| crystal | space group | system | functional | remark | result | observed |
|---|---|---|---|---|---|---|
| WTi3Si4 | Pmm2 | at 4 GPa | r2SCAN | - | average DOS within approximately ±0.2 eV of the Fermi level 0.429 states/eV per atom | - |
| GeBi$_{2}$S$_{2}$Te$_{2}$ | R$\bar{3}$m | - | rev-vdW-DF2 | doubtful: the gap is so narrow that the bands may be crossed or inverted | computed lowest direct band-gap energy E$_{dir}$ 0.089 eV | - |
| cubic aluminum monophosphide | - | uniaxial strain ε = -3% along [110] | GFN1-xTB (tight binding) | - | energy relative to the unstrained structure 6.496 meV per atom; tension-positive uniaxial stress -3.306 GPa | - |
| TiCuAl | I4mm | - | PBEsol | - | lowest q = 0 optical phonon frequency ν$_{opt}$ (minus sign if imaginary) 187.4 1/cm | - |
| La2CuAl | P4/mmm | -0.5% uniaxial strain along [001] | vdW-DF-cx | - | average DOS within approximately ±0.2 eV of the Fermi level 0.882 states/eV per atom; avg. Fermi velocity v$_{F}$ 3.235 10⁵ m/s; energy relative to the unstrained structure 0.086 meV per atom; tension-positive uniaxial stress -0.184 GPa | - |
| InGaN$_{2}$ | Pmn2$_{1}$ | uniaxial strain ε = +2% along [010] | HSE06@PBE | - | computed lowest direct band-gap energy E$_{dir}$ 1.174 eV | In0.5Ga0.5N (alloy, wurtzite, P63mc): band gap = 1.75 eV (film, 295 K, optical absorption) |
| Au$_{4}$VO$_{4}$ | I$\bar{4}$2m | uniaxial strain ε = +3% along [001] | PBEsol | - | V/N 15.0 Å^3/atom | - |
| InPbSi | P6$_{3}$/mmc | 1.5 GPa | PBEsol | - | computed VBM–CBM gap 0.00 eV | - |
| CsLiGe$_{2}$ | Imm2 | - | PBEsol | - | lowest q = 0 optical phonon frequency ν$_{opt}$ (minus sign if imaginary) -30.07 1/cm | - |
| barium iron tantalate | P4/mmm | (001)-plane biaxial strain: -3%, cell clamped out of plane | vdW-DF-cx | not the ground state | magnetic moment 0.38 μB per atom | - |
| SrAl$_{2}$SnO$_{6}$ | P4/mmm | - | SevenNet-l3i5 (machine-learned potential) | - | lowest q = 0 optical phonon frequency ν$_{opt}$ (minus sign if imaginary) -229.4 1/cm | - |
| MgHgSeTe | Pmm2 | lattice fixed to that of MgMnSeTe | MS2 | - | directionally averaged hole effective mass (harmonic mean) 0.216 m_0 | - |
| HfTiC$_{2}$ | Cmmm | - | PET-MAD-S 1.6 (machine-learned potential) | - | E$_{f}$ -0.12 eV/atom | - |
| WMo3C4 | Pmm2 | - | PBE | - | E$_{f}$ -0.19 eV/atom | - |
| Y$_{3}$CH$_{5}$ | P$\bar{6}$2m | - | PBE | doubtful: it includes the strain energy of another functional's geometry | E$_{f}$ -0.23 eV/atom | - |
| Ca$_{2}$TiMnO$_{6}$ | P4/mmm | - | SevenNet-l3i5 (machine-learned potential) | not the ground state; without LO-TO splitting | highest Γ-point phonon frequency 701 1/cm | - |